DFT results

MACE-MPA-0 (machine-learned potential) gives tetragonal CaMgNb₂P₄ in P4/mmm, No. 123 (in the CaMgTi₂P₄ lattice) an elastic stiffness coefficient c44 of 39.00 GPa, a Poisson's ratio (Voigt–Reuss–Hill average) of 0.261, an isotropic aggregate V_P of 6.229 km s⁻¹, a v_t (polycrystal) of 3.541 km s⁻¹ and a Debye temperature Θ_D from the average sound velocity of 447.0 K.

SevenNet-l3i5+D3(BJ) (machine-learned potential) gives In2AlP3 in P3m1 an elastic stiffness coefficient c44 of 29.27 GPa, a Poisson's ratio (Voigt–Reuss–Hill average) of 0.272, an empirically estimated Vickers hardness of 5.083 GPa, an isotropic aggregate V_P of 5.121 km s⁻¹, a v_t (polycrystal) of 2.867 km s⁻¹ and a Debye temperature Θ_D from the average sound velocity of 331.1 K.

MACE-MPA-0 (machine-learned potential) predicts that rhombohedral LaInSc₂O₆ in R3, No. 146 has an elastic stiffness coefficient c44 of 42.39 GPa.

PET-OMat-S (machine-learned potential) predicts that tetragonal Mg₂PdZn in P4/mmm, No. 123 has an elastic stiffness coefficient c44 of 53.39 GPa.

r2SCAN gives B1 InAs an elastic stiffness coefficient c44 of 23.56 GPa, a Poisson's ratio (Voigt–Reuss–Hill average) of 0.300, an isotropic aggregate V_P of 4.154 km s⁻¹, a v_t (polycrystal) of 2.221 km s⁻¹ and a Debye temperature Θ_D from the average sound velocity of 259.7 K. Experiment gives InAs (F-43m) a Poisson's ratio of 0.282 (isotropic average of measured elastic constants), a longitudinal speed of sound of 4.28 km/s and a transverse speed of sound of 2.35 km/s. Experiment gives InAs (zincblende, F-43m) a Debye temperature of 251 K (0 K, from elastic constants).

SevenNet-0 (machine-learned potential) gives SnSi5C3Ge3 in P3m1 (remark: doubtful: it relaxed to a cell whose proportions differ from the given one's by over 8%) an elastic stiffness coefficient c44 of 34.01 GPa.

PET-OMAD-S (machine-learned potential) gives rhombohedral Ag₂I₃ in R-3c, No. 167 an elastic stiffness coefficient c44 of 3.04 GPa, a Poisson's ratio (Voigt–Reuss–Hill average) of 0.428, an isotropic aggregate V_P of 2.546 km s⁻¹, a v_t (polycrystal) of 0.902 km s⁻¹ and a Debye temperature Θ_D from the average sound velocity of 97.98 K.

SevenNet-l3i5+D3(BJ) (machine-learned potential) gives rhombohedral Hf₂Zr₃O₁₀ in R-3m, No. 166 an elastic stiffness coefficient c44 of 136.2 GPa, a Poisson's ratio (Voigt–Reuss–Hill average) of 0.323, an isotropic aggregate V_P of 6.846 km s⁻¹, a v_t (polycrystal) of 3.500 km s⁻¹ and a Debye temperature Θ_D from the average sound velocity of 524.8 K.

EAM (force field) gives rhombohedral PtNi₄ in R-3m, No. 166 an elastic stiffness coefficient c44 of 61.17 GPa, a Poisson's ratio (Voigt–Reuss–Hill average) of 0.333, an isotropic aggregate V_P of 4.678 km s⁻¹, a v_t (polycrystal) of 2.341 km s⁻¹ and a Debye temperature Θ_D from the average sound velocity of 345.0 K.

PBE+D3 predicts that wurtzite BeSe (remark: doubtful) has an elastic stiffness coefficient c44 of 42.24 GPa.

PET-MAD-S 1.6 (machine-learned potential) gives Hf2Zr2C3N in R-3m an elastic stiffness coefficient c44 of 166.8 GPa.

GFN1-xTB (tight binding) gives hexagonal Ti₇V in P-6m2, No. 187 an elastic stiffness coefficient c44 of 45.24 GPa, a Poisson's ratio (Voigt–Reuss–Hill average) of 0.328, an isotropic aggregate V_P of 6.781 km s⁻¹, a v_t (polycrystal) of 3.431 km s⁻¹ and a Debye temperature Θ_D from the average sound velocity of 441.6 K.

PET-OMat-S (machine-learned potential) gives CSi5 in I-4m2 an elastic stiffness coefficient c44 of 82.51 GPa.

EAM (force field) predicts that trigonal ZrTa in P-3m1, No. 164 (remark: doubtful: it relaxed to a cell whose proportions differ from the given one's by over 8%) has an elastic stiffness coefficient c44 of 25.58 GPa and a Poisson's ratio (Voigt–Reuss–Hill average) of 0.420.

PET-OMAD-S (machine-learned potential) predicts that rhombohedral Zr₂Ti₄NbN₇ in R-3m, No. 166 has an elastic stiffness coefficient c44 of 189.3 GPa, a Poisson's ratio (Voigt–Reuss–Hill average) of 0.265, an isotropic aggregate V_P of 8.258 km s⁻¹, a v_t (polycrystal) of 4.673 km s⁻¹ and a Debye temperature Θ_D from the average sound velocity of 714.2 K.

MACE-MPA-0 (machine-learned potential) gives Ti4GeSi in P-6m2 an elastic stiffness coefficient c44 of 70.59 GPa.